[PBEsol] Ba2O6SnTi (No. 225), Sb_Ti, on 1 of 4 sublattice sites: lattice constant a = 8.183 Å, mean distance from the doped site to its 6 nearest neighbours = 2.043 Å, change in volume per atom = 2.471 %
[PBE] V3Co2NiSi3 (P3m1): lattice constant a = 3.826 Å, lattice constant c = 9.642 Å
[r2SCAN] GeSn (No. 156), Pb_Ge (site 1 of 3), on 1 of 12 sublattice sites: lattice constant a = 4.372 Å, lattice constant c = 10.80 Å, mean distance from the doped site to its 4 nearest neighbours = 2.831 Å, change in volume per atom = 2.626 %
[PBEsol] L12 Fe3Ni (No. 221): lattice constant a = 3.485 Å
[PBEsol] C2SiTi (No. 186): lattice constant a = 3.170 Å, lattice constant c = 10.64 Å
[PBE] CdO5Zn4 (No. 8): lattice constant a = 5.761 Å, lattice constant b = 3.326 Å, lattice constant c = 13.94 Å
[PBEsol] Ge2Si (No. 74), As_Ge (next to 4 Ge), on 1 of 20 sublattice sites: lattice constant a = 3.958 Å, lattice constant b = 3.957 Å, lattice constant c = 16.83 Å, mean distance from the doped site to its 4 nearest neighbours = 2.492 Å, change in volume per atom = 0.221 %
[PBE] SnO2 (P3221): lattice constant a = 5.482 Å, lattice constant c = 6.383 Å, density = 4.519 g/cm³, mean distance to the nearest neighbour = 1.968 Å, shortest distance between two atoms = 1.968 Å; vs lab value: SnO2 (cassiterite, P42/mnm): density = 6.992 g/cm³ (299 K, X-ray diffraction)
[PBEsol] lead(IV) sulfide (No. 72), Sb_Pb, +1% (100) epitaxial strain, dopant fraction 1/8: lattice constant a = 5.983 Å, lattice constant b = 6.131 Å, lattice constant c = 7.536 Å, mean distance from the doped site to its 8 nearest neighbours = 2.958 Å, change in volume per atom = -0.192 %
[PBEsol] AlGa2N3 (No. 119): lattice constant a = 3.155 Å, lattice constant c = 13.34 Å
[PBEsol] Al5CoW2 (No. 123), Cd_Al (next to 8 Al and 4 W), on 1 of 20 sublattice sites: lattice constant a = 3.759 Å, lattice constant c = 8.176 Å, mean distance from the doped site to its 12 nearest neighbours = 2.825 Å, change in volume per atom = 1.223 %
[PBEsol] As2CaCo2 (No. 139): lattice constant a = 3.962 Å, lattice constant c = 10.10 Å; vs lab value: c = 10.273 Å (ThCr2Si2-type collapsed tetragonal, x-ray diffraction)
[PBEsol] A15 Mo3Os (Pm-3n), Au substituting for Os, 1 in 8: lattice constant a = 4.950 Å, mean distance from the doped site to its 12 nearest neighbours = 2.810 Å, change in volume per atom = 0.463 %
[r2SCAN] F6ScY (No. 225), Zr_Y, on 1 of 4 sublattice sites: lattice constant a = 8.362 Å, mean distance from the doped site to its 6 nearest neighbours = 2.102 Å, change in volume per atom = -1.062 %
[rev-vdW-DF2] GeO4Zn3 (No. 160): lattice constant a = 3.369 Å, lattice constant c = 30.69 Å
[PBEsol] Ge2Si3 (No. 2), As_Si (next to 3 Ge and 1 Si), on 1 of 18 sublattice sites: lattice constant a = 3.924 Å, lattice constant b = 5.509 Å, lattice constant c = 10.38 Å, mean distance from the doped site to its 4 nearest neighbours = 2.475 Å, change in volume per atom = 0.330 %
[PBE] alpha-HgNa: lattice constant a = 7.264 Å, lattice constant b = 10.92 Å, lattice constant c = 5.354 Å, density = 6.995 g/cm³, mean distance to the nearest neighbour = 3.173 Å, shortest distance between two atoms = 3.146 Å; vs lab value: a = 7.19, b = 10.79, c = 5.21 Å (diffraction, on the paper's own axes)
[PBEsol] MgO6Zn5 (No. 156), Ga_Zn (site 2 of 5), on 1 of 15 sublattice sites: lattice constant a = 3.252 Å, lattice constant c = 15.63 Å, mean distance from the doped site to its 4 nearest neighbours = 1.891 Å, change in volume per atom = 0.625 %
[PBEsol] MgO4Zn3 (No. 38): lattice constant a = 3.261 Å, lattice constant b = 7.783 Å, lattice constant c = 7.777 Å, density = 4.786 g/cm³, mean distance to the nearest neighbour = 1.942 Å, shortest distance between two atoms = 1.937 Å
[r2SCAN] beta-silicon nitride, In_Si, 8.33% In substitution: lattice constant a = 7.728 Å, lattice constant c = 2.954 Å, mean distance from the doped site to its 4 nearest neighbours = 2.021 Å, change in volume per atom = 4.979 %
[PBEsol] NbP2Ta (No. 25): lattice constant a = 3.316 Å, lattice constant b = 3.316 Å, lattice constant c = 11.29 Å, density = 8.982 g/cm³, mean distance to the nearest neighbour = 2.515 Å, shortest distance between two atoms = 2.513 Å
[r2SCAN] SrHfSb2 (R-3m), Si substituting for Sb, 1 in 14: lattice constant a = 4.271 Å, lattice constant c = 22.60 Å, mean distance from the doped site to its 6 nearest neighbours = 2.980 Å, change in volume per atom = -1.165 %
[PBE] wurtzite zinc oxide (No. 186), F_O, on 1 of 18 sublattice sites: lattice constant a = 3.296 Å, lattice constant c = 5.334 Å, mean distance from the doped site to its 4 nearest neighbours = 2.214 Å, change in volume per atom = 1.777 %
[PBEsol] W3Mo4 (R3m), Cr substituting for W (next to 4 Mo and 4 W), 1 in 12: lattice constant a = 4.427 Å, lattice constant c = 18.94 Å, mean distance from the doped site to its 8 nearest neighbours = 2.683 Å, change in volume per atom = -0.924 %
[PBE] Ge3Se2SnTe2 (No. 6): lattice constant a = 6.080 Å, lattice constant b = 4.177 Å, lattice constant c = 8.607 Å
[r2SCAN] HfN6Nb3Ta2 (No. 6): lattice constant a = 2.992 Å, lattice constant b = 5.568 Å, lattice constant c = 7.906 Å
[PBE] S2Se3Sn3Te, ultrathin sheet: lattice constant a = 3.863 Å, lattice constant b = 20.00 Å, mean distance to the nearest neighbour = 2.689 Å, height between the outermost atoms = 3.528 Å, mean distance from Sn to its 6 nearest neighbours = 2.736 Å
[PBEsol] WN (P63mc), Ga substituting for W, 1 in 18: lattice constant a = 2.907 Å, lattice constant c = 6.338 Å, mean distance from the doped site to its 4 nearest neighbours = 2.060 Å, change in volume per atom = 0.418 %
[PBEsol] Ge4SSe3, P_S in a sheet, on 1 of 4 sublattice sites: lattice constant a = 3.873 Å, lattice constant b = 8.008 Å, height between the outermost atoms = 2.737 Å, mean distance from the doped site to its 3 nearest neighbours = 2.527 Å, change in area per atom = -1.483 %
[r2SCAN+D3(BJ)] 3R-WS2 (R3m): lattice constant a = 3.169 Å, lattice constant c = 18.58 Å; vs lab value: a = 3.149, c = 18.434 Å (3R)
[PBEsol] N3TaW2 (No. 155), Bi_Ta, +2% (0001) epitaxial strain, dopant fraction 1/4: lattice constant a = 5.082 Å, lattice constant c = 8.750 Å, mean distance from the doped site to its 6 nearest neighbours = 2.422 Å, change in volume per atom = 3.060 %
[PBEsol] AsIn2P (No. 115), Sn_As, 25% Sn substitution: lattice constant a = 4.245 Å, lattice constant c = 6.118 Å, mean distance from the doped site to its 4 nearest neighbours = 2.722 Å, change in volume per atom = 2.939 %